DFT results

Q: What does DFT (PBE) give for Ga2O3 (gallium(III) oxide) (Ia-3)?
A: The formation energy is -1.81 eV/atom.
As measured, Ga2O3 (monoclinic beta, C2/m) has a formation enthalpy of -1090 kJ/mol.

Q: What does DFT-LDA give for BaSrHf2O6 (P4/mmm) (remark: doubtful: it includes the strain energy of another functional's geometry)?
A: The formation energy is -3.95 eV/atom.

Task: estimate the DFT-LDA result for K3TaNb2O9 (P4mm) (remark: doubtful: it includes the strain energy of another functional's geometry).
Answer: formation energy -3.00 eV/atom

Task: estimate the SCAN result for Tl2Ga2SSe3 (P3m1) (remark: doubtful: it includes the strain energy of another functional's geometry).
Answer: formation energy -0.38 eV/atom

Q: What does PET-OMAD-S (machine-learned potential) give for Sc2CdS4 (I-42d)?
A: The formation energy is -1.52 eV/atom.

Q: What does DFT-LDA give for LaYO3 (lanthanum yttrium oxide) (R-3c)?
A: The formation energy is -3.81 eV/atom.

Task: estimate the DFT-LDA result for AuAg3In (R3m) (remark: doubtful: it includes the strain energy of another functional's geometry).
Answer: formation energy 0.02 eV/atom

Task: estimate the SevenNet-l3i5 (machine-learned potential) result for Nb3Sb (Pm-3n).
Answer: formation energy -0.27 eV/atom

Q: What does DFT (PBE) give for Ti2TaC2Si (P63mc)?
A: The formation energy is -0.79 eV/atom.

Q: What does DFT (r2SCAN) give for CsScI4 (Cmmm)?
A: The formation energy is -1.64 eV/atom.

Q: What does PBE+U give for Tb2Tl2V2O7 (P-3m1)?
A: The formation energy is -2.35 eV/atom.

Task: estimate the PBE+U result for K3Fe2O4 (Fdd2).
Answer: formation energy -1.64 eV/atom

Q: What does DFT (PBE) give for VMoB4 (P-6m2)?
A: The formation energy is -0.54 eV/atom.

Task: estimate the DFT (PBE) result for Fe9Pt2Ge (Cmmm).
Answer: formation energy -0.08 eV/atom

Task: estimate the PBEsol+SOC result for Ta6AlSiC4 (P-6m2) (remark: doubtful: it includes the strain energy of another functional's geometry).
Answer: formation energy -0.62 eV/atom

Q: What does DFT (PBEsol) give for ordered Ge0.5Sn0.5O2 (P312)?
A: The formation energy is -1.50 eV/atom.

Q: What does vdW-DF-cx give for LaLuSi2O7 (C2) (remark: doubtful: it includes the strain energy of another functional's geometry)?
A: The formation energy is -3.28 eV/atom.

Task: estimate the AM05 result for TiSiC2 (P3m1) (remark: doubtful: it includes the strain energy of another functional's geometry).
Answer: formation energy -0.10 eV/atom

Task: estimate the DFT (PBE) result for Nb2WMoO8 (Pmmm) (remark: doubtful: it includes the strain energy of another functional's geometry).
Answer: formation energy -2.16 eV/atom

Q: What does WC give for SnGa (P63mc)?
A: The formation energy is 0.15 eV/atom.

Q: What does DFT (PBE) give for Ge2V3C3Sn2 (P3m1)?
A: The formation energy is 0.68 eV/atom.

Task: estimate the PET-MAD-S 1.6 (machine-learned potential) result for WTiMo2S8 (Pm) (remark: doubtful: it includes the strain energy of another functional's geometry).
Answer: formation energy -0.94 eV/atom

Q: What does r2SCAN+D4 give for CdHg5Se6 (C2) (remark: doubtful: it includes the strain energy of another functional's geometry)?
A: The formation energy is -0.29 eV/atom.

Task: estimate the DFT (PBE) result for Pb2SnTiO6 (Pmm2).
Answer: formation energy -1.85 eV/atom

Q: What does DFT (PBEsol) give for InGaBSb3 (Imm2)?
A: The formation energy is 0.24 eV/atom.

Q: What does MACE-MPA-0 (machine-learned potential) give for ordered Mg0.5Zn0.5O (Fd-3m)?
A: The formation energy is -2.13 eV/atom.

Q: What does DFT (r2SCAN) give for Cu2SiO4 (I-42m) (remark: not the ground state)?
A: The formation energy is -1.64 eV/atom.

Q: What does DFT (PBE) give for CoNiAl2 (Pm) (remark: doubtful: it includes the strain energy of another functional's geometry)?
A: The formation energy is -0.31 eV/atom.

Q: What does PBE+D3(BJ) give for PbSiN2 (P3m1)?
A: The formation energy is -0.16 eV/atom.

Task: estimate the DFT (PBE) result for Sr4HfO6 (R-3c).
Answer: formation energy -2.96 eV/atom

Task: estimate the DFT (PBEsol) result for PtCaO2 (R-3m).
Answer: formation energy -1.46 eV/atom

Task: estimate the DFT (PBE) result for Zn2PbO4 (Fd-3m).
Answer: formation energy -1.11 eV/atom